First-principles data

tetragonal Sr2ZnMoO6; r2SCAN+rVV10; theoretical density: 5.84 g cm⁻³; formation energy ΔEcp relative to the most competing phases: -13 meV atom⁻¹; cohesion energy: 5.50 eV per atom
K2MnCl2F4(101) (I4/mmm); HSE06, as a correction to r2SCAN+U+rVV10; ionisation energy calculated with HSE06: 8.21 eV; EA (HSE06, most stable surface): 4.83 eV
Ti5N2 (C2/c); LDA; theoretical density: 5.08 g cm⁻³; formation energy ΔEcp relative to the most competing phases: 38 meV atom⁻¹; density of states at the Fermi level: 0.58 per eV per atom
Ta2O5 (Pmmn); HSE06; calculated E_gap: 3.8 eV [expt.: Ta2O5 (phase not stated): band gap 3.9 eV]
Ag2HgSnTe2S2 (C2); HSE06; calculated lowest direct bandgap: 0.58 eV; calculated band gap with SOC: 0.48 eV
TaMoN(001) (P4/nmm), slab: large; the study of adsorption in BEEF-vdW (on RPBE's structures); σ(E_ads) of CO from the BEEF-vdW ensemble: 0.13 eV
MoGe63 (P-43m); r2SCAN; rigidity modulus: 52 GPa; Young's modulus E: 126 GPa
GdRuIn5(101) (P4/mmm); r2SCAN+rVV10; E_surf: 1.3 J/m2
Sc2Ti2O7 (Fd-3m); r2SCAN+U; total magnetic moment per atom: 0.0 Bohr magnetons per atom
CaSn (Cmcm), interstitial H; r2SCAN; binding energy Eb of one inserted H atom: 0.19 eV; excess volume of the cell with one added H atom over the pristine cell: 0.3 Å³; change in total magnetization of the cell upon insertion of one H atom: 0.00 μB
Ti2GeC MAX phase; r2SCAN; lowest antisite pair formation energy: 4.62 eV
YAl2Si2 (P-3m1); r2SCAN; average volume per atom: 20 Å³ per atom [expt.: volume 20.06 Å³/atom (diffraction)]
WZn15Sn16As24N8 (P1); r2SCAN; maximum local magnetic moment: 0.36 μB; volume magnetization μ0M: 0.00 T; magnitude of the spin polarization at the Fermi level: 0.00 %; energy advantage of parallel spin alignment over the best alternative arrangement: -5 meV per magnetic atom
Gd8Al7SbO24(20-3) (P-1); r2SCAN; E_surf: 1.1 J/m2
ScHf3N2 (P-3m1), H in an interstitial position (H(i)); r2SCAN; binding energy Eb of one inserted H atom: 1.19 eV; excess volume of the cell with one added H atom over the pristine cell: 0.5 Å³; change in total magnetization of the cell upon insertion of one H atom: 1.83 μB
Sc3Mg2Tc(0001) (P-3m1); r2SCAN+rVV10; work function Φ: 3.6 eV
delta-Ni3Sb(100), non-spin-polarized; r2SCAN; E_surf: 1.3 J/m2
Th4Ru7Ge6 (Im-3m); HSE06; calculated E_gap: 0.0 eV
Hg3TeI4 (Cc); r2SCAN+rVV10; average volume per atom: 39 Å³ per atom
LiTeBr4 (Cccm), (010) surface; r2SCAN+rVV10; E_surf: 0.2 J/m2
Ag2InF6 (P42/mnm); HSE06; ΔHf: -1.8 eV per atom
Ba16FeGe15Si16 (R3); r2SCAN; theoretical density: 4.93 g cm⁻³; formation energy ΔEcp relative to the most competing phases: 74 meV atom⁻¹; cohesion energy: 4.02 eV per atom
TaMnPt2 (P4/mmm), neutral Mn vacancy (V(Mn)); r2SCAN; vacancy-induced change in total magnetic moment: 4.75 μB
W2Ir3B5 (Imm2); r2SCAN; bulk elastic modulus: 324 GPa